Calculated properties

The (101) surface of YAlB4 (space group P4/mmm) was studied in r2SCAN, where its work function equals 3.5 eV.
SrMo6Se5S (space group Pm) (start: HSE06) was studied in GW (G0W0@HSE06), where its theoretical band gap E_g equals 0.0 eV.
Within r²SCAN+U, Ni3(PO4)2 (space group P21/c) is found to have a theoretical lowest direct bandgap of 3.53 eV. When it is measured, the band gap is 4.74 eV (powder, diffuse reflectance).
Gd3Ni2Pb (space group Pmmn) was studied in r2SCAN, where its volume per atom equals 25 A^3/atom.
Within r2SCAN, Co5Ni3 (space group Pn-3m) is found to have a formation energy of 0.0 eV per atom.
CuGaO (space group P-3) was studied in r2SCAN, where its volume per atom equals 11 A^3/atom.
Within r2SCAN, HfNb4C5 (space group I4/m) is found to have an incompressibility of 299 GPa.
Within r2SCAN, BaPd2Si2 (space group C2/c) (no spin) is found to have a formation energy of -0.8 eV per atom.
Within r²SCAN+rVV10, Y2IrSe5 (space group C2/m) is found to have a formation energy of -1.4 eV per atom.
Within r2SCAN, Pa2AlC2 (space group Cmcm) is found to have a net spin moment of 0.0 μ_B/atom.
Re(NH3)2O(OH)2 (space group P1) was studied in r²SCAN+rVV10 (remark: the magnetic order is undecided), where its net spin moment equals 0.0 μ_B/atom.
Cr3MnB8 (space group R-3m) was studied in r2SCAN, where its net spin moment equals 0.1 μ_B/atom.
Within r²SCAN+U, BiWO4 (space group Pna21) is found to have a ρ of 9.17 g/cc and a decomposition energy ΔE_d (compound minus competing phases) of 38 meV/atom.
Tl2BeSnTe4 (space group I-42m) was studied in r²SCAN+rVV10, where its volume per atom equals 31 A^3/atom.
Within r2SCAN, Nb2CuAl3 (space group P63/mmc) is found to have a shear modulus of 121 GPa and a Young modulus of 292 GPa.
Within r2SCAN, Fe2CuGe (space group P4/mmm) (remark: the magnetic order is undecided) is found to have a net spin moment of 1.3 μ_B/atom.
Within r²SCAN with spin-orbit coupling, BeGe2Sb2 (space group C2/m) is found to have a signed inversion gap at the r2SCAN level (positive if normal, negative if inverted) of -0.03 eV.
Within r²SCAN+rVV10, OsSe6 (space group P21/c) is found to have a net spin moment of 0.0 μ_B/atom.
AgScTe3 (space group Pnma) (spin-paired calculation) was studied in r²SCAN+rVV10, where its ρ equals 6.03 g/cc, its cohesion energy equals 3.66 eV per atom and its Fermi-level density of states equals 0.055 per eV per atom.
Within r²SCAN+U, Sc2O3 (space group Immm) (spin-paired calculation) is found to have a ρ of 3.65 g/cc. Measurements on Sc2O3 (cubic, Ia-3) find a density of 3.86 g/cm³ (293 K).
Within r2SCAN, Cu2GeO5 (space group P1) is found to have a formation energy of -1.0 eV per atom.
Nd2Cu2O5 (space group Pbam) was studied in r2SCAN, where its volume per atom equals 12 A^3/atom.
Pd2O(SO4) (space group P222) was studied in r²SCAN+rVV10, where its volume per atom equals 12 A^3/atom.
Ti2MnIn (space group P4/mmm) (double counting: fixed, bands: pbesol, kelvin: 600) was studied in PBEsol+DMFT at 600 K with a fixed double counting, paramagnetic, where its DMFT bandgap E_g in the PM phase equals 0.0 eV, its DMFT quasiparticle mass enhancement m*/m_b equals 1.26, its DMFT electronic specific heat coefficient per formula unit equals 7.1 mJ/(mol K²), its DMFT persistent local moment equals 0.25 μB and its max. local √⟨m_z²⟩ (DMFT) equals 1.90 μB.